Calculated properties

With GW (G0W0@r2SCAN), we obtain for monoclinic AlNbO4 (C2/m) (start: r²SCAN) a theoretical bandgap of 6.00 eV.

With r²SCAN, we obtain for Ca$_3$NbO$_6$ (Cmc2$_1$, #36) a mean atomic volume of 14.7 Å3/atom.

With r²SCAN, we obtain for the (110) surface of BSb (F-43m) an IP of 4.79 eV.

With PBEsol, with independent particles, we obtain for Sc$_{10}$Ga$_3$Sb$_3$ (P$\bar{6}$2m, #189) (gap: HSE06, wavelength: 365, period: 100, width: 30, height: 150) a refractive index n of the film at 365 nm of 2.66 and a thin-film extinction coefficient (k) at λ = 365 nm of 1.86.

With the Boltzmann equation for a metal (on r2SCAN's electron-phonon coupling, with PBEsol's spin-orbit correction), we obtain for InSn$_2$S$_4$ (R$\bar{3}$m, #166) (spin-orbit: if heavy) a phonon-limited electrical resistivity at 300 K (r2SCAN, including any spin-orbit correction) of 112.68 μΩ·cm, a lowest principal value of ρ$_e$-ph at 300 K from r2SCAN with any correction for spin-orbit interaction of 95.67 μΩ·cm, a r2SCAN electrical resistivity anisotropy ratio (max/min, including any SOC correction) of 1.83, a r2SCAN electron mean free path at 300 K, including any spin-orbit correction of 2.9 nm, an electron mean free time in the Drude model at 300 K of 5.87 fs and a 300 K resistivity of 8-nm-wide square nanowires from r2SCAN, corrected for spin-orbit interaction where applicable of 122.5 μΩ·cm.

Calculations on the (10-11) surface of GaAl7O12 (R-3) with r²SCAN yield a surface energy per unit area of 1.84 J m⁻².

With HSE06, we obtain for Mg$_2$ZnSeS$_2$ (Cmc2$_1$, #36) a theoretical minimum direct band gap of 3.86 eV.

With r²SCAN, we obtain for Mn$_4$Co$_3$ (R$\bar{3}$, #148) a calculated density of 7.91 g/cm^3, an E$_{compound}$ − E$_{competing}$ phases of 49 meV per atom, an atomisation energy per atom of 4.03 eV/atom and a density of states at the Fermi level of 0.56 per eV per atom.

With r²SCAN, we obtain for BiTa$_7$O$_{19}$ (P$\bar{6}$c2, #188) a heat of formation of -2.95 eV/atom.

With r²SCAN, we obtain for a (001) slab of orthorhombic LuGaO$_3$ a surface energy per unit area of 1.61 J m⁻².

Calculations on Ti$_5$Al$_3$C (P6$_3$/mcm, #193) with r²SCAN yield a width of the hyperbolic energy window of 0.00 eV, a chroma C* of 7, a CIELAB lightness of 78, an a* of -3, a CIE 1976 colour parameter b* of 7 and a minimum plasma energy over polarizations of 1.84 eV.

Calculations on PbZrO$_4$ (P2/c, #13) with PBE0 yield a theoretical bandgap of 4.21 eV.

With an optimally tuned hybrid (PBE-based), we obtain for LaZn$_3$As$_3$ (Pnma, #62) a tuned short-range Fock exchange fraction α of 25.3 % and a Wannier spread Ω of the orbital used for tuning of 4.08 Å².

With r²SCAN, we obtain for Ti5Ir3 (P4/mmm) a mean atomic volume of 15.2 Å3/atom.

Calculations on Rb$_2$PdP$_2$ (Cmcm, #63) with HSE06 yield a theoretical minimum direct band gap of 2.14 eV, a theoretical energy gap including spin-orbit interaction of 1.82 eV, a calculated density of 3.84 g/cm^3 and an E$_{compound}$ − E$_{competing}$ phases of -114 meV per atom.

With r²SCAN, we obtain for BaAs$_2$ (Pc, #7) a mean atomic volume of 30.2 Å3/atom. When BaAs2 (Pc) is measured, the volume is 28.99 Å³/atom (diffraction).